First-principles data

| compound | space group | theory | result | measured |
|---|---|---|---|---|
| SrCu2SiP | I4mm | r2SCAN | mean interband ε2 from 800 to 2500 nm 6.5 | - |
| Bi2MoSbO8 | Cmmm | r²SCAN+U | bulk over shear modulus 2.63; longitudinal sound speed 5.59 km/s; transverse sound speed 2.81 km/s; mean sound speed 3.15 km/s; Debye temperature 388 K; minimum lattice thermal conductivity 1.1 W/(m K) | - |
| Rb3NaCr2Cl9 | P-3m1 | HSE06 | calculated least direct gap 0.50 eV | - |
| Sr2YRhO6 | P2_1/c | r2SCAN | plasma frequency 1.56 eV; rms Fermi velocity 1.84 ×10⁵ m/s; resistivity times mean free path 40.7 ×10⁻¹⁶ Ω m²; lowest plasma frequency 1.43 eV; highest plasma frequency 1.68 eV; resistivity times mean free path along best axis 36.4 ×10⁻¹⁶ Ω m² | - |
| Na3Sr2UTe6 | C2/m | r²SCAN+rVV10 | magnetic moment 0.00 μB/atom | - |
| La3ScMg4 | P4/mmm | r2SCAN | states at the Fermi level per eV per atom of its element (La 5d) 1.19; states at the Fermi level per eV per atom of its element (La 4f) 0.11; states at the Fermi level per eV per atom of its element (Sc 3d) 1.25 | - |
| HfTaTe4 | P2/m | r²SCAN+rVV10 | formation energy -0.65 eV/atom | - |
| La3Ti2TaO11 | Pmc2_1 | r²SCAN shifted to the HSE06 gap | refractive index at 589 nm (along a) 2.21; refractive index at 589 nm (along b) 2.18; refractive index at 589 nm (along c) 2.20 | - |
| CaGd2O4 | Pnma | r2SCAN | field gradient Vzz (Ca) 2.13 ×10²¹ V/m²; field gradient's asymmetry (Ca) 0.06; quadrupole coupling size (Ca) 2.10 MHz; highest NQR line (Ca) 0.451 MHz | - |
| ZnNi2SbO6 | R3 | HSE06 | calculated band gap 1.29 eV | - |
| C10H12N2O5S | P2_1 | r2SCAN | r2SCAN gap without the coupling 4.19 eV | - |
| diamond cubic Si | Fd-3m | r2SCAN | bulk over shear modulus 1.41; longitudinal sound speed 9.02 km/s; transverse sound speed 5.45 km/s; mean sound speed 6.02 km/s; Debye temperature 658 K; minimum lattice thermal conductivity 1.5 W/(m K) | longitudinal speed of sound = 8433 m/s, or 8.433 km/s (diamond structure), transverse speed of sound = 5.35 km/s (298 K, isotropic average from elastic moduli), Debye temperature = 645 K (compiled low-temperature limit) |
| MnNiCu2 | I4/mmm | r2SCAN | mean Bader charge (Mn) 0.67 e; mean Bader charge (Ni) -0.30 e; mean Bader charge (Cu) -0.18 e | - |
| CH3CoNa3O7P2 | P2_1/m | r²SCAN+rVV10 | distance to the next valence band of its spin 0.11 eV | - |
| Sc3Zr3In | P63/m | r2SCAN | magnetic moment 0.00 μB/atom | - |
| Sc2Pd7Au3 | Fmmm | r2SCAN | states at the Fermi level 0.31 per eV per atom | - |